Computed values

According to PBEsol, CdY2S4 thiospinel (+3% biaxial strain in (001), no Poisson relaxation) has a wavenumber of the lowest-lying optical phonon at the Brillouin zone centre (negative if imaginary) of 59.49 cm⁻¹.
At the MACE-MPA-0 (machine-learned potential) level, InAuO2 in P63/mmc, No. 194 shows a V/N of 15.6 Å³/atom.
According to SevenNet-l3i5 (machine-learned potential), Fe4RbBaAs4 in Cmmm, No. 65 has a V/N of 20.3 Å³/atom.
According to PBEsol, otavite (cadmium(II) carbonate) in R-3c, No. 167 (+4.5% biaxial strain in (0001), no Poisson relaxation) has a wavenumber of the lowest-lying optical phonon at the Brillouin zone centre (negative if imaginary) of 98.21 cm⁻¹, a relative permittivity ε_r (electronic contribution, averaged over directions) of 3.457, a direction-averaged n(0) of 1.859 and a Δn (n_e − n_o) of -0.295. When unstrained CdCO3 (R-3c) is measured, the refractive index is 1.605 (at 589 nm, along c, tabulated mineral optical data).
At the PBE+SOC level, AlRu3 in Fm-3m, No. 225 shows a density of states within about 0.2 eV of the Fermi energy of 1.230 states/eV per atom and an average electron speed at the Fermi level of 1.740 10⁵ m/s.
According to PBEsol, Cr2TlKF6 in Fm-3m, No. 225 (biaxially strained by +1% in the (001) plane) has a highest spin magnetic moment among all atomic sites of 3.691 Bohr magnetons, an E_strained − E_unstrained of 0.871 meV atom⁻¹ and a mean biaxial stress (tension positive) of 1.357 GPa.
According to PBE0, GaB2N2P in P3m1, No. 156 (in the AlB2N2P lattice) has a theoretical smallest valence-to-conduction band gap at the same k-point of 3.028 eV.
At the MACE-MPA-0 (machine-learned potential) level, bixbyite In2O3 in Ia-3 shows an E_f of -1.75 eV atom⁻¹. As measured, In2O3 (Ia-3) has a formation enthalpy of -925.79 kJ/mol (cubic, 298.15 K).